| crystal | symmetry | system | theory | remark | result | experiment |
|---|---|---|---|---|---|---|
| silver zinc phosphate | I-4, No. 82 | - | HSE06 hybrid DFT | - | mass per unit volume 4.540 g/cm³; average nearest-neighbour interatomic distance 1.720 Å; unit-cell parameter a 4.894 Å; mean P-site bond distance (CN = 4) 1.536 Å | - |
| Cd2ZnC10N4O8H14Cl4 | P-1 | - | HSE06 hybrid DFT | - | mass per unit volume 2.240 g/cm³; average nearest-neighbour interatomic distance 1.313 Å; unit-cell parameter a 6.661 Å; cell parameter along the b axis 8.315 Å; cell length c 10.63 Å; mean Zn-site bond distance (CN = 4) 2.108 Å | - |
| V4NbCN4 | R3m, No. 160 | - | r2SCAN meta-GGA | - | mass per unit volume 6.615 g/cm³; average nearest-neighbour interatomic distance 2.067 Å; unit-cell parameter a 2.950 Å; cell length c 36.43 Å; mean V-site bond distance (CN = 6) 2.070 Å | - |
| Pb5HgS3Te3 | P3m1 | - | r2SCAN meta-GGA | - | mass per unit volume 7.974 g/cm³; average nearest-neighbour interatomic distance 3.002 Å; unit-cell parameter a 4.389 Å; cell length c 21.42 Å; mean Hg-site bond distance (CN = 6) 2.994 Å | - |
| cupric chloride | P2_1/c, No. 14 | - | r²SCAN+rVV10 | - | mass per unit volume 3.624 g/cm³; average nearest-neighbour interatomic distance 2.291 Å; unit-cell parameter a 5.628 Å; cell parameter along the b axis 3.669 Å; cell length c 5.981 Å; interaxial angle β in the conventional cell 94.07 ° | CuCl2 (C2/m): density 3.39 g/cm³ (293 to 298 K) |
| magnesium tin sulfide (Mg2SnS4) | Fd-3m, No. 227 | - | r2SCAN meta-GGA | - | mass per unit volume 3.316 g/cm³; average nearest-neighbour interatomic distance 2.465 Å; unit-cell parameter a 10.58 Å; mean S-site bond distance (CN = 4) 2.534 Å | Mg2SnS4 (orthorhombic, Pnma): density 3.237 g/cm³ (single crystal, calculated from X-ray cell) |
| C6H10ClNO2 | P-1, No. 2 | - | HSE06+D3 | - | mass per unit volume 1.467 g/cm³; average nearest-neighbour interatomic distance 1.163 Å; unit-cell parameter a 5.919 Å; cell parameter along the b axis 6.211 Å; cell length c 11.46 Å; average first-shell bond length around the Cl site 1.803 Å | - |
| KGeO2H | Cmcm, No. 63 | - | r2SCAN meta-GGA | - | mass per unit volume 2.863 g/cm³; average nearest-neighbour interatomic distance 1.845 Å; unit-cell parameter a 6.692 Å; cell parameter along the b axis 7.203 Å; cell length c 6.966 Å; mean Ge-site bond distance (CN = 3) 1.630 Å | - |
| uranium gold germanide (UAu2Ge2) | I4/mmm, No. 139 | - | GGA-PBEsol | not the ground state | mass per unit volume 13.51 g/cm³; average nearest-neighbour interatomic distance 2.635 Å; unit-cell parameter a 4.171 Å; cell length c 10.98 Å; mean Au-site bond distance (CN = 4) 2.597 Å | - |
| CsKNa2Zn4P4 | I4mm, No. 107 | - | r2SCAN meta-GGA | - | mass per unit volume 3.605 g/cm³; average nearest-neighbour interatomic distance 2.703 Å; unit-cell parameter a 5.778 Å; cell length c 16.65 Å; mean Zn-site bond distance (CN = 4) 2.497 Å | - |
| nickel(II) oxide | Fm-3m, No. 225 | +0.8% (001) biaxial strain | r2SCAN meta-GGA | not the ground state | mass per unit volume 6.678 g/cm³; average nearest-neighbour interatomic distance 2.083 Å; minimum first-shell distance around Ni 2.083 Å; distance from Ni to its farthest first-shell neighbor 2.111 Å; lattice strain perpendicular to the (001) planes -0.537 % | unstrained NiO (Fm-3m): density 6.7 g/cm³ (approximate) |
| intermetallic NbMo2Pt2Ga6 | Cm, No. 8 | - | r2SCAN meta-GGA | - | mass per unit volume 10.67 g/cm³; average nearest-neighbour interatomic distance 2.596 Å; unit-cell parameter a 9.813 Å; cell parameter along the b axis 2.994 Å; cell length c 11.98 Å; interaxial angle β in the conventional cell 104.8 ° | - |
| Pd6CdSb | P4/mmm | - | r2SCAN meta-GGA | - | mass per unit volume 11.27 g/cm³; average nearest-neighbour interatomic distance 2.811 Å; unit-cell parameter a 5.646 Å; cell length c 4.034 Å; mean Cd-site bond distance (CN = 12) 2.840 Å | - |
| RbHgCO3F | P-6m2, No. 187 | - | r2SCAN meta-GGA | - | mass per unit volume 5.629 g/cm³; average nearest-neighbour interatomic distance 1.818 Å; unit-cell parameter a 5.155 Å; cell length c 4.679 Å; mean Hg-site bond distance (CN = 8) 2.524 Å | - |
| intermetallic FeSnPb | Ima2, No. 46 | ferromagnetic (110) sheets with alternating magnetization | r2SCAN meta-GGA | - | mass per unit volume 9.958 g/cm³; average nearest-neighbour interatomic distance 2.824 Å | - |
| iron cobalt nitride (Fe3CoN4) | P-43m, No. 215 | +0.5% (001) biaxial strain | r2SCAN meta-GGA | - | mass per unit volume 6.270 g/cm³; average nearest-neighbour interatomic distance 1.820 Å; minimum first-shell distance around Fe 1.815 Å; distance from Fe to its farthest first-shell neighbor 1.816 Å; lattice strain perpendicular to the (001) planes -0.645 % | - |
| Pb2La2ZnW2O12 | R-3, No. 148 | - | HSE06 hybrid DFT | - | mass per unit volume 8.751 g/cm³; average nearest-neighbour interatomic distance 2.048 Å; unit-cell parameter a 5.664 Å; cell length c 26.99 Å; mean Pb-site bond distance (CN = 6) 2.567 Å | - |
| tungsten iridium nickel germanide (WIrNi2Ge2) | P4mm, No. 99 | - | r2SCAN meta-GGA | - | mass per unit volume 13.24 g/cm³; average nearest-neighbour interatomic distance 2.403 Å; unit-cell parameter a 3.607 Å; cell length c 6.157 Å; mean Ir-site bond distance (CN = 13) 2.838 Å | - |
| vanadium tungsten molybdenum selenide (VW2MoSe8) | Imm2, No. 44 | - | r²SCAN+D3(BJ) | - | mass per unit volume 7.810 g/cm³; average nearest-neighbour interatomic distance 2.507 Å; unit-cell parameter a 3.304 Å; cell parameter along the b axis 25.73 Å; cell length c 5.734 Å; mean V-site bond distance (CN = 6) 2.476 Å | - |
| Tl2TeO2F4 | I4/m, No. 87 | - | r2SCAN meta-GGA | - | mass per unit volume 6.461 g/cm³; average nearest-neighbour interatomic distance 2.118 Å; unit-cell parameter a 5.691 Å; cell length c 10.23 Å; mean Tl-site bond distance (CN = 8) 2.978 Å | - |
| RuTeCl | P-1, No. 2 | P-1 ordering, 54% unlike pairs | r²SCAN+rVV10 | - | mass per unit volume 6.409 g/cm³; average nearest-neighbour interatomic distance 2.453 Å; unit-cell parameter a 6.132 Å; cell parameter along the b axis 6.832 Å; cell length c 7.651 Å | - |
| NbMo2SiN2 | P4mm, No. 99 | - | r2SCAN meta-GGA | - | mass per unit volume 7.698 g/cm³; average nearest-neighbour interatomic distance 2.238 Å; unit-cell parameter a 2.882 Å; cell length c 8.856 Å; average first-shell bond length around the Nb site 2.212 Å | - |
| intermetallic BaSr2Zn4 | Immm, No. 71 | - | r2SCAN meta-GGA | - | mass per unit volume 4.531 g/cm³; average nearest-neighbour interatomic distance 2.961 Å; unit-cell parameter a 4.501 Å; cell parameter along the b axis 4.625 Å; cell length c 20.22 Å; average first-shell bond length around the Zn site 2.678 Å | - |
| rock-salt zirconium mononitride | Fm-3m, No. 225 | - | r2SCAN meta-GGA | - | mass per unit volume 7.247 g/cm³; average nearest-neighbour interatomic distance 2.293 Å; unit-cell parameter a 4.586 Å; mean Zr-site bond distance (CN = 6) 2.293 Å | density 7290 kg/m³ (theoretical, fully dense), a = 4.575 Å |
| V5OsSi2 | P-4m2 | - | r2SCAN meta-GGA | - | mass per unit volume 8.164 g/cm³; average nearest-neighbour interatomic distance 2.395 Å; unit-cell parameter a 4.635 Å; cell length c 4.743 Å; mean Os-site bond distance (CN = 14) 2.718 Å | - |
| Sc4O3 | I4/mmm | - | r2SCAN meta-GGA | - | mass per unit volume 4.191 g/cm³; average nearest-neighbour interatomic distance 2.211 Å; unit-cell parameter a 4.427 Å; cell length c 9.211 Å; average first-shell bond length around the Sc site 2.234 Å | - |
| chromium hafnium niobium nitride (CrHf2NbN4) | I-4m2, No. 119 | - | r2SCAN meta-GGA | - | mass per unit volume 10.65 g/cm³; average nearest-neighbour interatomic distance 2.174 Å; unit-cell parameter a 4.436 Å; cell length c 8.842 Å; mean Hf-site bond distance (CN = 6) 2.222 Å | - |
| In2ZrCl6 | P-3m1 | - | r²SCAN+rVV10 | - | mass per unit volume 3.652 g/cm³; average nearest-neighbour interatomic distance 2.642 Å; unit-cell parameter a 7.011 Å; cell length c 5.698 Å; mean Zr-site bond distance (CN = 6) 2.467 Å | - |
| intermetallic CoFe2 | Cmcm, No. 63 | - | GGA-PBEsol | doubtful | mass per unit volume 9.298 g/cm³; average nearest-neighbour interatomic distance 2.419 Å; unit-cell parameter a 3.429 Å; cell parameter along the b axis 10.41 Å; cell length c 3.414 Å; mean Fe-site bond distance (CN = 12) 2.431 Å | - |
| intermetallic YPtAu4 | F-43m, No. 216 | - | r2SCAN meta-GGA | - | mass per unit volume 15.63 g/cm³; average nearest-neighbour interatomic distance 2.871 Å; unit-cell parameter a 7.694 Å; mean Pt-site bond distance (CN = 16) 3.224 Å | - |
| magnesium vanadium oxide (Mg2VO3) | C2/m, No. 12 | - | GGA-PBEsol | - | mass per unit volume 4.381 g/cm³; average nearest-neighbour interatomic distance 2.071 Å; unit-cell parameter a 5.022 Å; cell parameter along the b axis 2.998 Å; cell length c 7.428 Å; interaxial angle β in the conventional cell 90.44 ° | - |
| intermetallic TaMo3Ir2Co2 | Fmm2, No. 42 | - | r2SCAN meta-GGA | - | mass per unit volume 14.32 g/cm³; average nearest-neighbour interatomic distance 2.640 Å; unit-cell parameter a 5.460 Å; cell parameter along the b axis 7.614 Å; cell length c 10.84 Å; mean Ir-site bond distance (CN = 12) 2.726 Å | - |